First-principles data

* tetragonal Cs4BaSr3Bi4 in I-42m, tetragonal, +1.6% biaxial strain parallel to (001): HSE06 (remark: without LO-TO splitting) maximum zone-center phonon frequency (no LO-TO splitting) 130 cm⁻¹
* tetragonal TiPtZn in P4mm, tetragonal: PBEsol (remark: without LO-TO splitting) maximum zone-center phonon frequency (no LO-TO splitting) 286 cm⁻¹
* B7N6Sb in R3m: r²SCAN (remark: without LO-TO splitting) maximum zone-center phonon frequency (no LO-TO splitting) 1252 cm⁻¹
* trigonal TiSTe in P-3m1, trigonal, -1.5% biaxial strain parallel to (0001): r2SCAN+rVV10 (remark: without LO-TO splitting) maximum zone-center phonon frequency (no LO-TO splitting) 375 cm⁻¹
* orthorhombic CuSb2 in Pnnm, orthorhombic: PET-OMAD-S (machine-learned potential) (remark: without LO-TO splitting) maximum zone-center phonon frequency (no LO-TO splitting) 206 cm⁻¹
* trigonal In6PAs2Sb3 in P3m1, trigonal: PBEsol (remark: without LO-TO splitting) maximum zone-center phonon frequency (no LO-TO splitting) 297 cm⁻¹
* monoclinic gallium sesquisulfide in Cc, monoclinic: PBEsol (remark: without LO-TO splitting) maximum zone-center phonon frequency (no LO-TO splitting) 393 cm⁻¹; vs lab value: highest zone-centre phonon 407 cm⁻¹ (powder, Raman scattering)
* D0a TiCu3: HSE06 (remark: without LO-TO splitting) maximum zone-center phonon frequency (no LO-TO splitting) 266 cm⁻¹
* monoclinic NbW4Mo in C2/m, monoclinic: HISS (remark: without LO-TO splitting) maximum zone-center phonon frequency (no LO-TO splitting) 291 cm⁻¹
* rhombohedral Ga3AlAs3Sb in R3m, rhombohedral: r²SCAN (remark: without LO-TO splitting) maximum zone-center phonon frequency (no LO-TO splitting) 341 cm⁻¹
* hexagonal Ba3GaN3 in P63/m, hexagonal: r²SCAN (remark: without LO-TO splitting) maximum zone-center phonon frequency (no LO-TO splitting) 576 cm⁻¹
* tetragonal RbCl2F in P4/mmm, tetragonal, under uniaxial strain of +0.5% in the [100] direction: vdW-DF-C09 (remark: without LO-TO splitting) maximum zone-center phonon frequency (no LO-TO splitting) 433 cm⁻¹
* Hf2Zr2CN3 in Cmmm: MACE-MPA-0 (machine-learned potential) (remark: without LO-TO splitting) maximum zone-center phonon frequency (no LO-TO splitting) 535 cm⁻¹
* Na2YBiTe3Se in Pm, +1% biaxial strain in the (010) plane: PBEsol (remark: without LO-TO splitting) maximum zone-center phonon frequency (no LO-TO splitting) 179 cm⁻¹
* tetragonal K2RuClBr5 in I4mm, tetragonal: PBEsol (remark: without LO-TO splitting) maximum zone-center phonon frequency (no LO-TO splitting) 310 cm⁻¹
* rhombohedral HgZn3STe3 in R3m, rhombohedral, same cell size and shape as HgCd3STe3: r²SCAN (remark: without LO-TO splitting) maximum zone-center phonon frequency (no LO-TO splitting) 259 cm⁻¹
* 2H-niobium disulphide, -2.4% biaxial strain parallel to (0001): rVV10 (remark: without LO-TO splitting) maximum zone-center phonon frequency (no LO-TO splitting) 407 cm⁻¹; vs lab value: unstrained NbS2 (3-layer polytype, R3m): highest zone-centre phonon 450 cm⁻¹ (Raman spectroscopy)
* SrLuAgSe3 in Cmcm: MACE-MPA-0 (machine-learned potential) (remark: without LO-TO splitting) maximum zone-center phonon frequency (no LO-TO splitting) 184 cm⁻¹
* monoclinic yttrium orthoaluminate in P21/m, monoclinic: r²SCAN (remark: without LO-TO splitting) maximum zone-center phonon frequency (no LO-TO splitting) 788 cm⁻¹
* Sc2HfCu in P4/mmm: PET-OMat-S (machine-learned potential) (remark: without LO-TO splitting) maximum zone-center phonon frequency (no LO-TO splitting) 197 cm⁻¹
* Sb3Al3N2As4 in P3m1: PBEsol (remark: without LO-TO splitting) maximum zone-center phonon frequency (no LO-TO splitting) 599 cm⁻¹
* AgSnBi in F-43m: HSE06 (remark: without LO-TO splitting) maximum zone-center phonon frequency (no LO-TO splitting) 104 cm⁻¹
* trigonal SrCu2Se2 in P-3m1, trigonal: SevenNet-0 (machine-learned potential) (remark: without LO-TO splitting) maximum zone-center phonon frequency (no LO-TO splitting) 182 cm⁻¹
* orthorhombic Sr2Ru2NiIrAs4 in C222, orthorhombic, -2.4% biaxial strain parallel to (010): r²SCAN (remark: without LO-TO splitting) maximum zone-center phonon frequency (no LO-TO splitting) 293 cm⁻¹